HSEsol predicts that Pb2ZrTiO6 (Imm2) has a computed minimum direct band gap of 4.253 eV.

rev-vdW-DF2 predicts that WSSe (R3m) has an elastic stiffness coefficient c33 of 47.35 GPa, an elastic stiffness coefficient c44 of 15.70 GPa and an isotropic Poisson ratio (VRH) of 0.217.

AM05 predicts that BaAg2ZrTe4 (Cmm2) (+0.5% uniaxial strain along [010]) has an average electron effective mass of 0.52 m_e.

PET-OMat-S (machine-learned potential) predicts that CHfP3Ti3 (R3m, no. 160) ([0001] axis strained uniaxially by -3%) has a cell volume per atom of 14.6 Å³ per atom.

DFT-LDA gives niobium monoxide (Pm-3m, no. 221) (ε_biax = -1% in the (001) plane) a N(E) within ~0.2 eV of EF of 0.376 states/eV per atom.

DFT (PBE) gives HfMoN2 (P-3m1, no. 164) ((10-10) in-plane biaxial strain of -3%, no out-of-plane cell relaxation) a mean NN distance of 2.183 Å, a distance from nitrogen to the closest atom in its first coordination shell of 2.173 Å and a longest N bond length in the first coordination shell of 2.215 Å.

r2SCAN meta-GGA gives Ba2O6PbZr (Fm-3m, no. 225) a unit-cell parameter a of 8.489 Å, a mass per unit volume of 7.264 g/cc, a mean NN distance of 2.275 Å, a distance from barium to the closest atom in its first coordination shell of 3.002 Å and a longest Ba bond length in the first coordination shell of 3.002 Å.

PBE0 predicts that ordered W0.5Mo0.5SSe (P-6m2, no. 187) (at 6 gigapascals) has a computed minimum direct band gap of 2.041 eV. When W0.5Mo0.5SSe (alloy, P63/mmc) is measured, the optical gap is 1.74 eV (nanostructure, UV-Vis absorbance).